Calculated properties

B2 RuTi (Pm-3m, cubic)
functional: revPBE
volume per atom: 14.9 Å^3/atom
experiment: volume 14.42 Å³/atom (diffraction)

tetragonal LiBiCr4O8 (I-4m2, tetragonal)
functional: SevenNet-l3i5 (machine-learned potential)
remark: doubtful; without LO-TO splitting
top zone-centre optical mode: 617 cm-1

CsCl-type RhIn
functional: SevenNet-0 (machine-learned potential)
volume per atom: 17.0 Å^3/atom
experiment: volume 16.32 Å³/atom (diffraction)

RuIr3O8 (R-3)
functional: rSCAN
remark: doubtful
DOS within ~0.4 eV of EF: 0.597 states/eV per atom

tetragonal Fe2PtMn9 (P4/mmm, tetragonal)
functional: MACE-MPA-0 (machine-learned potential)
Voigt–Reuss–Hill shear modulus: 83.17 GPa
polycrystalline Young's modulus (Hill): 204.4 GPa
second-order elastic constant C11: 204.0 GPa
second-order elastic constant C12: 59.72 GPa
second-order elastic constant C13: 108.2 GPa
second-order elastic constant C33: 170.3 GPa

MnS2 (R-3m)
functional: r2SCAN meta-GGA
remark: doubtful: it includes the strain energy of another functional's geometry
E_f: -0.75 eV/atom
experiment: MnS2 (hauserite, Pa-3): formation enthalpy -223.8 kJ/mol (298.15 K)

δ1-MoN, +1.5% biaxial strain in the (0001) plane
functional: PET-OMat-S (machine-learned potential)
volume per atom: 10.3 Å^3/atom
experiment: unstrained MoN (P63mc): volume 10.01 Å³/atom (diffraction)

CaSrTi2O6 (P4/mmm)
functional: DFT (PBE)
calculated smallest valence-to-conduction band gap at the same k-point: 2.092 eV

orthorhombic YSc4N5 (Immm, orthorhombic), +1.6% biaxial strain in the (001) plane
functional: r2SCAN meta-GGA
calculated band-gap energy: 0.36 eV

RhSe2 (P-3m1)
functional: PBE+D3(BJ)
E_f: -0.38 eV/atom

rhombohedral CaMgPt3O8 (R3m, rhombohedral)
functional: MACE-MPA-0 (machine-learned potential)
second-order elastic constant C44: 22.20 GPa
νH: 0.352
polycrystalline longitudinal sound velocity: 4.691 km/s
speed of sound (shear waves, polycrystal): 2.241 km/s
elastic-constant Debye temperature TD: 320.7 K

tetragonal KLuSn2O6 (P4/mmm, tetragonal)
functional: DFT (PBEsol)
E_f: -2.10 eV/atom

monoclinic SrGa2As2 (P21/c, monoclinic), -3% biaxial strain in the (001) plane
functional: DFT (PBE)
remark: doubtful: the k-points may have missed a band edge, or a crossing of bands
calculated band-gap energy: 0.99 eV

rock-salt ErAs
functional: WC
remark: not the ground state
largest atomic spin magnetic moment: 2.633 Bohr magnetons

trigonal HgZn3Se2Te2 (P3m1, trigonal), +3% biaxial strain in the (0001) plane, other dimensions held
functional: Stillinger-Weber (force field)
energy difference ΔE with respect to the unstrained lattice: 19.84 meV atom⁻¹
mean biaxial stress (tension positive): 3.670 GPa

ordered Sb2Se2.5S0.5, sheet, -0.8% uniaxial strain in its plane, at right angles to a shortest lattice vector
functional: PBE0@PBE
calculated band-gap energy: 2.18 eV

tetragonal LaOCl (P4/nmm)
functional: PBE0@PBE
calculated smallest valence-to-conduction band gap at the same k-point: 7.127 eV

YInAlN3 (P3m1)
functional: PET-OMat-S (machine-learned potential)
incompressibility: 171 GPa

NaTl-type LiGa
functional: DFT (PBEsol)
remark: doubtful
volume per atom: 15.0 Å^3/atom
experiment: volume 14.54 Å³/atom (diffraction)

trigonal HfMoSe3Te (P3m1, trigonal), +1.12% shear strain between [11-20] and [0001]
functional: r2SCAN+rVV10
DOS within ~0.2 eV of EF: 0.282 states/eV per atom
energy difference ΔE with respect to the unstrained lattice: 0.094 meV atom⁻¹
τ: 0.099 GPa

AuCu3O2 (R-3m), at 2.5 GPa
functional: PBE+D3(BJ)
remark: doubtful: it relaxed to a cell whose proportions differ from the given one's by over 8%
calculated band-gap energy: 0.56 eV

γ-Ge3N4 (Fd-3m)
functional: DFT (PBEsol)
static k value: 15.6
experiment: Ge3N4 (phase not stated): static permittivity 6.5 (film)

Hf2ZrTiO8 (P-42m), -0.75% biaxial strain in the (001) plane
functional: PET-OMat-S (machine-learned potential)
remark: without LO-TO splitting
top zone-centre optical mode: 730 cm-1

trigonal Mg2Cd2Se3Te (P3m1, trigonal), +2.4% biaxial strain in the (0001) plane
functional: SevenNet-0+D3(BJ) (machine-learned potential)
remark: without LO-TO splitting
top zone-centre optical mode: 286 cm-1

monoclinic GeSSe (Pc, monoclinic)
functional: PET-OMat-S+D3(BJ) (machine-learned potential)
E_f: -0.33 eV/atom

tetragonal SnPb3Se3Te (P4mm, tetragonal)
functional: DFT-LDA
remark: doubtful
volume per atom: 28.8 Å^3/atom

tetragonal PbSnO2 (P4mm, tetragonal), -2% uniaxial strain along [001]
functional: PBE+D3(BJ)
frequency of the lowest Γ-point optical mode (negative values denote imaginary frequencies): 98.19 cm-1

NaLaTi2O6 (P4/mmm), +2% biaxial strain in the (110) plane
functional: PET-OMat-S+D3(BJ) (machine-learned potential)
volume per atom: 12.0 Å^3/atom

monoclinic InGaAl6N8 (Pm, monoclinic), +2.4% uniaxial strain along [010], other dimensions held
functional: DFT (PBEsol)
energy difference ΔE with respect to the unstrained lattice: 6.504 meV atom⁻¹
longitudinal stress in uniaxial tension (+) or compression (−): 7.830 GPa

trigonal HfSSe (P3m1, trigonal), +6.75% shear strain between [1-100] and [0001]
functional: rev-vdW-DF2
energy difference ΔE with respect to the unstrained lattice: 4.770 meV atom⁻¹
τ: 1.026 GPa

trigonal ordered Ge0.25Si0.75O2 (P3, trigonal), +2% biaxial strain in the (10-10) plane
functional: rigid-ion Morse (force field)
volume per atom: 18.1 Å^3/atom

cubic Sr2WMoO6 (Fm-3m, cubic)
functional: DFT-LDA
remark: doubtful
DOS spin polarization near EF: 6.49 %